- monoclinic CaSr2Ra3Se3Te3 [Cm]: PET-MAD-S 1.6 (machine-learned potential) S-wave velocity of the polycrystalline material 1.797 km s⁻¹, Debye temperature (elastic) 177.6 K
- Na2In2S3Te [C2]: r²SCAN S-wave velocity of the polycrystalline material 1.573 km s⁻¹, Debye temperature (elastic) 171.7 K
- trigonal AlGa4BP6 [P3m1]: PBEsol S-wave velocity of the polycrystalline material 3.834 km s⁻¹, Debye temperature (elastic) 477.3 K
- ZrTiAu8 [P4/m]: EAM (force field) S-wave velocity of the polycrystalline material 1.132 km s⁻¹, Debye temperature (elastic) 145.9 K
- monoclinic Cd2Zn2STe3 [C2]: PET-MAD-S 1.6 (machine-learned potential) S-wave velocity of the polycrystalline material 1.864 km s⁻¹, Debye temperature (elastic) 202.1 K
- triclinic BiTlLi2I4Br2 [P1]: PBEsol S-wave velocity of the polycrystalline material 1.174 km s⁻¹, Debye temperature (elastic) 117.5 K
- monoclinic NbScS4 [P2/c]: PBEsol S-wave velocity of the polycrystalline material 2.103 km s⁻¹, Debye temperature (elastic) 263.5 K
- CoRhSi4 [P4/mmm]: PBEsol S-wave velocity of the polycrystalline material 3.252 km s⁻¹, Debye temperature (elastic) 456.0 K
- monoclinic ZnCd2MgTe4 [Cm]: LDA S-wave velocity of the polycrystalline material 1.543 km s⁻¹, Debye temperature (elastic) 165.0 K
- orthorhombic InSc2YN4 [Pmm2]: PBEsol S-wave velocity of the polycrystalline material 4.591 km s⁻¹, Debye temperature (elastic) 655.9 K
- CuAu-ordered InCuS2 [P-4m2]: HSE06 S-wave velocity of the polycrystalline material 2.427 km s⁻¹, Debye temperature (elastic) 291.0 K; vs measured: InCuS2 (I-42d): Debye temperature = 273 K (calorimetric, low-temperature heat capacity)
- cubic Sr3BaNa4As4 [P-43m]: PBEsol S-wave velocity of the polycrystalline material 2.096 km s⁻¹, Debye temperature (elastic) 221.0 K
- tetragonal NiZrSi2 [P4mm]: PBEsol S-wave velocity of the polycrystalline material 3.234 km s⁻¹, Debye temperature (elastic) 439.5 K
- orthorhombic SrGeSn2O6 [Imm2]: PBEsol S-wave velocity of the polycrystalline material 3.197 km s⁻¹, Debye temperature (elastic) 450.9 K
- triclinic Zn2GaSbSO5 [P1]: PBEsol S-wave velocity of the polycrystalline material 2.939 km s⁻¹, Debye temperature (elastic) 425.3 K
- hexagonal Ga3Co2Nb3 [P-62m]: PBEsol S-wave velocity of the polycrystalline material 2.976 km s⁻¹, Debye temperature (elastic) 404.0 K